Simulation summary

YTaN2O (Pmc2_1, No. 26), neutral oxygen vacancy (V_O), supercell of 40 atoms / HSE06 / theoretical widest DOS gap near the Fermi level E_F 1.702 eV / theoretical gap between the highest occupied and lowest unoccupied levels 1.442 eV [measured: undoped YTaN2O (alloy, Pnma): band gap 2.1 eV (diffuse reflectance)]
Ba2SrV2O8 (R-3m, No. 166) / r2SCAN0 / theoretical widest DOS gap near the Fermi level E_F 6.530 eV / theoretical gap between the highest occupied and lowest unoccupied levels 6.530 eV